DFT results

| compound | symmetry | case | method | remark | result | measured |
|---|---|---|---|---|---|---|
| Ag2SiSe3 | P21/c | on the lattice of Ag2SiS3 | GGA-PBEsol | - | mean distance to the nearest neighbour 2.350 Å; mean distance from the Se site to its first shell of neighbours 2.271 Å | - |
| InAl₃N₄ | No. 25 | - | PET-OMAD-S+D3(BJ) (machine-learned potential) | - | mean lattice thermal conductivity at 300 K 79.24 W/(m K); mean lattice thermal conductivity at 300 K with a single isotope of each element 79.54 W/(m K) | - |
| chalcopyrite CuAlS₂ | No. 122 | under biaxial strain of +3% in the (110) plane | HSE | without LO-TO splitting | highest zone-center phonon frequency 425 cm-1 | unstrained CuAlS2 (I-42d): highest zone-centre phonon = 446 cm⁻¹ (single crystal, 300 K, Raman scattering) |
| CdHg₂ZnTe₄ | No. 115 | under biaxial strain of +2% in the (110) plane | LDA | - | volume 32 Å³/atom | - |
| LiIrTe₂ | No. 164 | - | HSE | - | formation energy -0.7 eV/atom | - |
| LuGa3Al2P6 | P3m1 | - | r²SCAN | - | calculated band gap 1.3 eV | - |
| Mg₄SiGeO₈ | No. 156 | - | r²SCAN50 | - | calculated band gap 9.4 eV | - |
| SrPbF6 | P312 | - | r²SCAN | - | density 4.689 g/cm³; mean distance to the nearest neighbour 2.117 Å; lattice constant c 5.490 Å; mean distance from the Pb site to its 6 nearest neighbours 2.073 Å | - |
| SrMgTi2SnO8 | Cm | - | MACE-MPA-0 (machine-learned potential) | - | lowest optical phonon at the zone centre (negative if imaginary) -104.5 cm⁻¹ | - |
| RhPt₃Zn₄ | No. 123 | - | vdW-DF-C09 | - | density of states within about 0.2 eV of the Fermi level 0.217 states/eV per atom | - |
| SrTiN₂ | No. 166 | - | r²SCAN | - | formation energy -1.3 eV/atom | - |
| NiAu3 | P63/mmc | - | OFR2 | - | formation energy 0.1 eV/atom | - |
| C54 TiSi₂ | No. 70 | under biaxial strain of -3.6% in the (001) plane | HSE | - | calculated band gap 0.0 eV | unstrained TiSi2 (Fddd): band gap = 0 eV (a metal, no gap) |
| CaHfO₃ | No. 148 | - | MACE-MPA-0 (machine-learned potential) | - | volume 14 Å³/atom | - |
| Ta₂Zr₂MoP₅ | No. 187 | - | SCAN | - | density of states within about 0.2 eV of the Fermi level 0.588 states/eV per atom | - |
| AlInWO₆ | No. 149 | - | HSE | - | volume 10 Å³/atom | - |
| HgGa₄Sb₄Te | No. 160 | - | HSE | - | calculated band gap 0.5 eV | - |
| YZrIr₂Al | No. 22 | - | r²SCAN+rVV10 | - | density of states within about 0.4 eV of the Fermi level 0.668 states/eV per atom | - |
| Hf3Bi2 | R-3m | - | LDA | - | formation energy -0.2 eV/atom | - |
| YInOSe₂ | No. 129 | - | GGA-PBEsol | without LO-TO splitting | highest zone-center phonon frequency 488 cm-1 | - |
| Y₄C₃ | No. 220 | - | SevenNet-l3i5 (machine-learned potential) | - | formation energy -0.3 eV/atom | - |
| ScInS₃ | No. 11 | - | GGA-PBEsol | doubtful: it relaxed to a cell whose proportions differ from the given one's by over 8% | calculated band gap 1.4 eV | - |
| Cu₂In | No. 63 | - | GGA-PBEsol | - | formation energy 0.0 eV/atom | Cu2In (η, P63/mmc): formation enthalpy = -24 kJ/mol |
| SrCaBi₂F₁₀ | No. 5 | - | HSE | - | calculated band gap 6.0 eV | - |
| CdHgZnSe₃ | No. 8 | - | rMS-RPBEl | doubtful: it includes the strain energy of another functional's geometry | formation energy -0.4 eV/atom | - |
| Hf₃NbGa₂N₂ | No. 156 | - | GGA-PBEsol | - | lowest optical phonon at the zone centre (negative if imaginary) 61.14 cm⁻¹ | - |
| CsRbYInO4 | P2/m | - | SevenNet-0 (machine-learned potential) | - | volume 18 Å³/atom | - |
| CdSnSe₂ | No. 123 | - | r²SCAN | - | volume 25 Å³/atom | - |
| Hg₃S₂Te | No. 156 | - | PET-OMat-S+D3(BJ) (machine-learned potential) | without LO-TO splitting | highest zone-center phonon frequency 268 cm-1 | - |
| HfPt2O6 | P-31m | - | B3LYP | - | calculated band gap 3.5 eV | - |
| Mg₂RhAl₂In | No. 12 | - | r²SCAN | - | formation energy -0.3 eV/atom | - |
| CaPbS2 | R-3m | - | GGA-PBEsol | - | static dielectric constant 27 | - |